First-principles data

1. AgRhS₂ (#166): TASK theoretical minimum vertical band gap 1.391 eV
2. BaTa2O6 (P-31m): HSE06 hybrid DFT theoretical minimum vertical band gap 6.071 eV [experiment: BaTa2O6 (tetragonal, P4/mbm): band gap 3.8 eV]
3. Li₇TaO₆ (#146), +1.2% biaxial strain in the (0001) plane: HSE06 hybrid DFT theoretical minimum vertical band gap 5.901 eV
4. Ga₂B₂AsP₃ (#6), on the lattice of Al2B2AsP3: DFT (PBEsol) (remark: doubtful: the gap is so narrow that the bands may be crossed or inverted) theoretical minimum vertical band gap 0.447 eV
5. SrLaAuSTe2 (Cmcm), +1.6% biaxial strain in the (001) plane, other dimensions held: PBEsol+D3 theoretical minimum vertical band gap 0.764 eV
6. Cd₂HgS₃ (#115): HSE06 hybrid DFT theoretical minimum vertical band gap 1.474 eV
7. Cd₇S₂Se₂Te₃ (#160): PBEsol+D3(BJ) (remark: doubtful: the gap is so narrow that the bands may be crossed or inverted) theoretical minimum vertical band gap 0.057 eV
8. ordered Cd₀.₇₅Hg₀.₂₅Te (#160): evGW0@r2SCAN theoretical minimum vertical band gap 0.942 eV [experiment: Cd0.75Hg0.25Te (alloy, F-43m): optical gap 1.03 eV (film, electrodeposited, annealed at 300 C, optical absorption)]
9. MgIn₂GeO₆ (#148), on the lattice of MgLa2GeO6: TASK theoretical minimum vertical band gap 3.299 eV
10. Ca₂GeSe₃ (#164): HSE06 hybrid DFT theoretical minimum vertical band gap 2.194 eV, hole eff. mass (directional harmonic avg.) 0.784 mₑ
11. ZnIn2SnN4 (I-4): HSE06 hybrid DFT theoretical minimum vertical band gap 0.797 eV
12. Y₂SSeH₂ (#164): QSGW theoretical minimum vertical band gap 3.300 eV
13. half-Heusler LiZnN: GW (G₀W₀@PBE) theoretical minimum vertical band gap 1.430 eV [experiment: band gap 1.98 eV (photoacoustic spectroscopy)]
14. YNbO4 (P2/c): HSE06 hybrid DFT theoretical minimum vertical band gap 5.329 eV [experiment: YNbO4 (monoclinic fergusonite, C2/c): band gap 4.56 eV (powder, 300 K, diffuse reflectance)]
15. Ga₂AlTe₃ (#12), -1.2% uniaxial strain along [010]: r2SCAN+D3(BJ)+SOC theoretical minimum vertical band gap 1.645 eV
16. half-Heusler TaIrGe: evGW0@r2SCAN theoretical minimum vertical band gap 2.352 eV
17. Rb₂Li₂SnO₄ (#12): DFT (PBEsol) theoretical minimum vertical band gap 2.915 eV
18. Al₂Ge₂O₇ (#12): SCAN0 theoretical minimum vertical band gap 6.895 eV
19. ordered Mg₀.₂₅Zn₀.₅Cd₀.₂₅S₀.₅Se₀.₅ (#6): HSE06 hybrid DFT theoretical minimum vertical band gap 2.607 eV
20. ordered Mg₀.₂₅Cd₀.₇₅S (#215): r2SCAN meta-GGA theoretical minimum vertical band gap 2.115 eV
21. ordered Cd₀.₆₂₅Hg₀.₁₂₅Zn₀.₂₅Te (#156): GLLB-SC theoretical minimum vertical band gap 0.825 eV
22. ordered TiPtGe₀.₅Si₀.₅ (#160), -2.25% uniaxial strain along [0001]: TASK theoretical minimum vertical band gap 1.597 eV
23. HfSiO₄ (#119): DD-r2SCANH theoretical minimum vertical band gap 9.025 eV
24. KMgPCl₆ (#149), +1.2% biaxial strain in the (10-10) plane: DFT (PBEsol) theoretical minimum vertical band gap 3.197 eV